DFT results

At the MACE-MPA-0 (machine-learned potential) level, tetragonal Sr2Ir2AlSi in P4mm shows a min. optical phonon freq. at Γ (imag. as negative) of 88.15 1/cm. At the optB88-vdW level, orthorhombic Ta2PtPd in Cmmm (biaxially strained by +1.5% in the (001) plane) shows a min. optical phonon freq. at Γ (imag. as negative) of 58.33 1/cm. According to DFT (r2SCAN), pyrochlore Lu2V2O7 (uniaxially strained by +1.2% along [110]) has a min. optical phonon freq. at Γ (imag. as negative) of -93.46 1/cm. According to DFT-PBEsol, Au4BC in P4/mmm has a min. optical phonon freq. at Γ (imag. as negative) of -198.8 1/cm. According to rigid-ion Morse (force field), orthorhombic SnSi3O8 in Pmmm has a min. optical phonon freq. at Γ (imag. as negative) of -115.0 1/cm. According to PET-OMat-S (machine-learned potential), tetragonal Ga4Al2Sb3As3 in P-4m2 has a min. optical phonon freq. at Γ (imag. as negative) of 42.99 1/cm. According to DFT (r2SCAN), hexagonal Ti3Co in P63/mmc has a min. optical phonon freq. at Γ (imag. as negative) of -158.7 1/cm. At the PET-OMat-S (machine-learned potential) level, InGa3Al4As8 in R3m shows a min. optical phonon freq. at Γ (imag. as negative) of 29.50 1/cm, a Tr(κL)/3 at 300 K of 17.58 W/m·K, a lattice thermal conductivity perpendicular to the c axis at 300 K of 21.52 W/m·K, a κL along the c axis at 300 K of 9.693 W/m·K and an isotopically pure lattice thermal conductivity κ_pure at 300 K, averaged over x, y and z of 17.72 W/m·K. At the DFT (r2SCAN) level, tetragonal TaIrRhZn in I-4m2 (uniaxially strained by +0.75% along [001]) shows a min. optical phonon freq. at Γ (imag. as negative) of 132.3 1/cm. According to DFT (r2SCAN), orthorhombic AgAlO2 in Pna21 has a min. optical phonon freq. at Γ (imag. as negative) of 48.94 1/cm. At the DFT (r2SCAN) level, cubic In4AsP3 in Pm-3m shows a min. optical phonon freq. at Γ (imag. as negative) of 47.16 1/cm. According to DFT-PBEsol, tetragonal Nb5Ag in P4/mmm has a min. optical phonon freq. at Γ (imag. as negative) of 70.34 1/cm. According to DFT-PBEsol, Zn2Ge2P3Bi in C2 has a min. optical phonon freq. at Γ (imag. as negative) of 61.10 1/cm. According to PET-OMat-S (machine-learned potential), tetragonal V2Te in I4/mmm has a min. optical phonon freq. at Γ (imag. as negative) of 104.3 1/cm. At the PET-OMat-S (machine-learned potential) level, monoclinic Li2Ga2Se3Te in C2 shows a min. optical phonon freq. at Γ (imag. as negative) of 62.99 1/cm. According to rVV10, 2H-MoTe2 in P63/mmc (-1.5% uniaxial strain along [1-100]) has a min. optical phonon freq. at Γ (imag. as negative) of 22.66 1/cm, a Tr(κL)/3 at 300 K of 14.51 W/m·K, a lattice thermal conductivity perpendicular to the c axis at 300 K of 20.58 W/m·K, a κL along the c axis at 300 K of 2.359 W/m·K and an isotopically pure lattice thermal conductivity κ_pure at 300 K, averaged over x, y and z of 15.40 W/m·K. In the lab, unstrained MoTe2 (P63/mmc) shows a thermal conductivity of 2.5 W/(m K) (single crystal, along c, 300 K, TDTR) and a thermal conductivity of 19 W/(m K) (single crystal, in the basal plane, 300 K, beam-offset TDTR). According to DFT (r2SCAN), Mn2As in P4/nmm (remark: doubtful) has a min. optical phonon freq. at Γ (imag. as negative) of 95.50 1/cm. At the PET-OMat-S (machine-learned potential) level, orthorhombic Ga3BP4 in Amm2 shows a min. optical phonon freq. at Γ (imag. as negative) of 67.76 1/cm. At the PET-MAD-S 1.6 (machine-learned potential) level, orthorhombic InAl2As3 in Imm2 (biaxially strained by -3.6% in the (001) plane) shows a min. optical phonon freq. at Γ (imag. as negative) of 66.70 1/cm, a Tr(κL)/3 at 300 K of 26.43 W/m·K and an isotopically pure lattice thermal conductivity κ_pure at 300 K, averaged over x, y and z of 26.48 W/m·K. At the DFT-PBEsol level, cubic LuCu4In in F-43m shows a min. optical phonon freq. at Γ (imag. as negative) of 111.7 1/cm. According to DFT-PBEsol, Mn2SiMoC4 in P3m1 has a min. optical phonon freq. at Γ (imag. as negative) of 61.73 1/cm. According to DFT (r2SCAN), trigonal TlGeGaF6 in P3 has a min. optical phonon freq. at Γ (imag. as negative) of 21.29 1/cm, a mean high-frequency relative permittivity of 2.588, a n_avg (long-wavelength limit, mean over directions) of 1.609 and a refractive index difference ne − no of -0.049. At the PET-MAD-S 1.6 (machine-learned potential) level, Zr2Pt2GeSn in R3m shows a min. optical phonon freq. at Γ (imag. as negative) of 71.80 1/cm. At the SevenNet-0+D3(BJ) (machine-learned potential) level, monoclinic MgGeO3 in P21/m shows a min. optical phonon freq. at Γ (imag. as negative) of 82.34 1/cm.